Calculated properties

- cuprite (copper(I) oxide): PBEsol (remark: without LO-TO splitting) highest phonon wavenumber at q = 0 (without LO–TO splitting) 656 cm-1; vs experimental value: highest zone-centre phonon 79 meV (Γ4- (Γ15-) mode)
- Al2AsSb in P-4m2: revPBE ΔH_f -0.3 eV atom⁻¹
- ordered Sn0.5Si0.5O2 in #5: PBE calculated band gap 2.6 eV
- Cd2ZnSe3 in #119, +2% isotropic strain within the (001) plane: r2SCAN lattice parameter along the a axis 4.293 Å, cell length c 17.60 Å, D_calc 5.396 g cm⁻³, mean distance to the closest neighbouring atom 2.576 Å, minimum distance from Se to its nearest neighbors 2.499 Å, d_max from Se to its first coordination shell 2.655 Å
- Sn2PtS5Se in P3m1, +0.5% uniaxial strain along [0001]: PET-OMat-S+D3(BJ) (machine-learned potential) average volume per atom 21 Å³/atom
- Chevrel-phase Mo6SnS8: PBEsol (remark: doubtful) electronic density of states near the Fermi level (within about 0.4 eV) 0.470 states/eV per atom
- LaPd2Al3 in #191: r2SCAN average volume per atom 19 Å³/atom; vs experimental value: volume 18.51 Å³/atom (diffraction)
- Al3Ta3N8 in #6, -0.75% isotropic strain within the (001) plane: PBEsol electron band mass 0.92 m_0
- InGa2Sb3 in #156: PET-OMAD-S (machine-learned potential) second-order elastic constant C44 19.38 GPa
- NaSb3O9 in #191: LDA electronic density of states near the Fermi level (within about 0.4 eV) 0.509 states/eV per atom
- VRe2Sn in #40: r2SCAN (remark: doubtful: it includes the strain energy of another functional's geometry) ΔH_f 0.2 eV atom⁻¹
- TiGeSi in #22: PBEsol d_max from Si to its first coordination shell 2.811 Å
- TaNbSb2 in Imm2: SevenNet-0+D3(BJ) (machine-learned potential) (remark: doubtful: it relaxed to a cell whose proportions differ from the given one's by over 8%) ΔH_f -0.1 eV atom⁻¹
- SrTiI2 in #164, cell parameters taken from SrZrI2: LDA magnetic moment 0.1 Bohr magnetons per atom
- CoAgAl2 in #156: EAM (force field) (remark: doubtful: it relaxed to a cell whose proportions differ from the given one's by over 8%; without LO-TO splitting) highest phonon wavenumber at q = 0 (without LO–TO splitting) 304 cm-1
- Ta2NbVO10 in #6, +1% axial strain in the [100] direction: PBE energy relative to the unstrained structure 0.625 meV/atom, stress along the uniaxial loading direction (positive for tension) 1.686 GPa
- quartz (silicon dioxide) in #154, uniaxially strained by +2.25% along [0001], zero transverse strain: PBEsol mean distance to the closest neighbouring atom 1.621 Å, minimum distance from Si to its nearest neighbors 1.621 Å, d_max from Si to its first coordination shell 1.625 Å
- TiNbMo2 in #44, +2.4% biaxial (001) strain at constant perpendicular cell length: PET-OMat-S (machine-learned potential) energy relative to the unstrained structure 23.04 meV/atom, mean in-plane stress σ_∥ (positive = tensile) 8.797 GPa
- Sn4TaGe3 in #156: SevenNet-l3i5 (machine-learned potential) (remark: without LO-TO splitting) highest phonon wavenumber at q = 0 (without LO–TO splitting) 225 cm-1
- SbVS4 in P-6m2, no spin: vdW-DF-cx (remark: doubtful: it includes the strain energy of another functional's geometry) energy relative to the ferromagnetically initialized configuration 28.04 meV per V atom
- orthorhombic silicon disulfide, -0.75% axial strain in the [010] direction: PBE+D3(BJ) electron band mass 0.90 m_0
- Cd4SnSeTe4 in #160: LDA average volume per atom 26 Å³/atom
- CsBa2PI2 in #187: LAK (remark: doubtful) hole effective mass m_h* harmonically averaged over directions 3.350 m_0
- Pt3GeSi in Cmcm: r2SCAN electronic density of states near the Fermi level (within about 0.2 eV) 0.327 states/eV per atom